At the PBE+U level, Gd2Cu6P5 in I4/mmm, tetragonal shows a largest single-site spin moment (m_max) of 6.900 μB.

According to PBE, Sr2HfMnO6 in P4/mmm, tetragonal (remark: not the ground state) has a largest single-site spin moment (m_max) of 2.727 μB.

At the r²SCAN level, Tl2CoP2O7 in P-421m shows a largest single-site spin moment (m_max) of 2.690 μB.

When BiFeO3 (R3c) is measured, the ordered moment is 3.9 μB (for Fe, give or take 0.2, including the spin that spreads onto neighbouring oxygen, at 5 K, by inelastic neutron scattering, on a single crystal). At the HSE06 level, rhombohedral BiFeO3 (uniaxial strain ∥ [0001]: +1.6%) (remark: not the ground state) shows a largest single-site spin moment (m_max) of 4.044 μB.

According to PBE+U, Cs2NaVO4 in P21/m, monoclinic has a largest single-site spin moment (m_max) of 0.000 μB.

According to PBE0, LaCeO3 in P3m1, trigonal (under biaxial strain of +2.4% in the (0001) plane) has a largest single-site spin moment (m_max) of 0.962 μB.

At the PBEsol level, ZrFeH2 in Cmmm, orthorhombic (remark: doubtful) shows a largest single-site spin moment (m_max) of 0.461 μB.

According to PBE+U, Au2CoSiO4 in Pc, monoclinic has a largest single-site spin moment (m_max) of 2.710 μB.

As measured, CaMnO3 (perovskite, Pnma) has an ordered moment of 2.7 μB (for Mn, 97% of Mn as Mn4+). According to r²SCAN, CaMnO3 in Pnma (spins alternating (110) planes) has a largest single-site spin moment (m_max) of 2.703 μB and an energy difference ΔE with respect to the ferromagnetically initialised state of -34.51 meV per Mn atom.

At the PBE+U level, Co2SbVO6 in Cmcm shows a largest single-site spin moment (m_max) of 2.710 μB.

At the r²SCAN level, Ba4Hf3VO12 in P4/mmm, tetragonal shows a largest single-site spin moment (m_max) of 0.980 μB.

Experiment gives AgCrS2 (R3m) an ordered moment of 2.66 μB (for Cr, at 1.5 K, by neutron diffraction, on a powder). According to PBE, AgCrS2 in R3m (+0.75% uniaxial strain along [1-100]) has a largest single-site spin moment (m_max) of 3.223 μB.